Calculated properties

formula, symmetry, case, functional, remark, result, lab value
Ag2 Al5 Cu3, #8, -2.4% isotropic strain within the (100) plane, GGA-PBEsol, -, calculated band gap 0.0 eV, -
C2H4N4, #14, under 1.5 GPa, HSE06+D3(BJ), -, calculated band gap 6.4 eV, -
GdPd3B, Pm-3m, -, LDA+U, -, volume 15 Å³ per atom, volume = 14.25 Å³/atom (diffraction)
Pb2 Sr1 Te3, #164, -, HSE12s, -, onset of strong absorption (10 per μm) 2.259 eV; reflectance at 589 nm 41.53 %; refractive index at 589 nm 4.618; extinction coefficient at 589 nm 0.173; refractive index at 193 nm 0.867; extinction coefficient at 193 nm 1.384, -
C6H2B2Cl2Se4, #2, -1% isotropic strain within the (001) plane, BEEF-vdW, doubtful, hole mass (harmonic mean over directions) 2.817 m_e, -
Al4 Co1 Ru2, #166, -, MACE-MPA-0 (machine-learned potential), -, shear modulus (Hill average) 64.11 GPa; Young's modulus (Hill average) 169.5 GPa; elastic constant C11 263.2 GPa; elastic constant C12 110.9 GPa; elastic constant C13 98.04 GPa; elastic constant C33 289.4 GPa, -
Ga2 Hg1 Se2 Te2, #1, -, HSE, -, calculated band gap 1.5 eV, -
Zr3TaSe8, P-3m1, -, rev-vdW-DF2, -, volume 24 Å³ per atom, -
Bi1 O4 Y1, #141, -2.4% isotropic strain within the (001) plane, r²SCAN, doubtful, energy relative to the unstrained cell 12.01 meV/atom, -
TaMo3SSe7, Pm, -, vdW-DF2, -, volume 23 Å³ per atom, -
Pd3 Ti1, #59, -, DFT-LDA, "doubtful: the average over energy may be far from the value at the Fermi level itself, and can even change the other way", density of states within about 0.2 eV of the Fermi level 0.495 states/eV per atom, -
Ca1 I1 N1 Sr1, #186, -, r2SCAN+D3(BJ), -, calculated band gap 2.5 eV, -
Cu1 In2 K1 Se4, #121, -, MS2, doubtful: the gap is so narrow that the bands may be crossed or inverted, calculated band gap 0.1 eV, -
Hg1 Mg1 Se1 Te1, #25, -, HSE06@PBE, -, calculated smallest direct gap 1.209 eV, -
Ir5Ga3, Cmmm, -, GGA-PBEsol, -, volume 14 Å³ per atom, -
SnPt2S2Se4, P-3m1, -, DFT-LDA, -, density of states within about 0.2 eV of the Fermi level 0.117 states/eV per atom, -
As1 Sc4 Sn1 Te2, #10, -, r2SCAN+D3(BJ)-ATM+SOC, doubtful: it includes the strain energy of another functional's geometry, energy of formation -1.3 eV per atom, -
Ag1 Co1 Ni1 Rh1, #35, at the lattice parameters of RuRhNiAg, HSE12s, -, density of states within about 0.2 eV of the Fermi level 0.363 states/eV per atom; spin polarisation near the Fermi level -36.99 %; largest spin moment on one atom 2.084 μB, -
N-diniobium pentoxide, -, +1% isotropic strain within the (001) plane, HISS, -, volume 14 Å³ per atom, unstrained Nb2O5 (C2/c): volume = 11.91 Å³/atom (diffraction)
ordered GaSb0.25As0.75, #8, -, HSE, -, calculated band gap 0.5 eV, "GaSb0.25As0.75 (alloy, F-43m): band gap = 1.08 eV (film, 300 K, photoemission)"
gamma-dinickel orthosilicate, -, under uniaxial strain of -1% in the [111] direction, mBJ, -, hole mass (harmonic mean over directions) 1.616 m_e; largest spin moment on one atom 1.780 μB, "unstrained Ni2SiO4 (Pnma): ordered moment = 2.03 μB (for Ni, 2 K, neutron powder diffraction)"
TiMn2Te6, P-3m1, -, rev-vdW-DF2, -, density of states within about 0.2 eV of the Fermi level 0.703 states/eV per atom; spin polarisation near the Fermi level -20.99 %; largest spin moment on one atom 2.809 μB; magnetocrystalline anisotropy (positive for an easy axis) 0.395 meV/atom; magnetocrystalline anisotropy per volume (positive for an easy axis) 2.486 MJ/m³; orbital moment of the most magnetic element 0.074 μB, -
Yb4SiSe3, Fmmm, -, GGA-PBEsol, -, calculated band gap 0.0 eV, -
mercury(II) sulfide, #160, -, TASK, -, mean electron mass 0.04 electron masses, "HgS (sphalerite, F-43m): electron mass = 0.045 m_e"
chalcopyrite-type CuPN2, -, -, DD-PBE0, -, calculated smallest direct gap 3.546 eV; median energy of the optical transitions 9.793 eV, -
HoInSe2, R-3m, -, r2SCAN+SOC, -, net moment 1.0 μB per atom, -
Mg3ZnSTe3, R3m, -, r²SCAN, -, lowest optical phonon at the zone centre (negative if imaginary) 61.63 cm⁻¹, -
SiSe2, P21/c, on the lattice of SiS2, M11, -, calculated band gap 6.7 eV, unstrained SiSe2 (phase not stated): band gap = 2.4 eV
O2 S1 Sc6 Zr3, #12, "[001], [010] shear strain component = +2.25%", PET-OMAD-S (machine-learned potential), -, energy relative to the unstrained cell 1.040 meV/atom; shear stress 0.789 GPa, -
Mg4 Nb2 O9, #176, -, HSE, -, calculated smallest direct gap 5.693 eV, -
Cd3 S1 Se4 Zn2, #44, -, HSE, -, calculated band gap 2.0 eV, -
As1 Bi1 Y2, #123, -, MS1, -, volume 28 Å³ per atom, -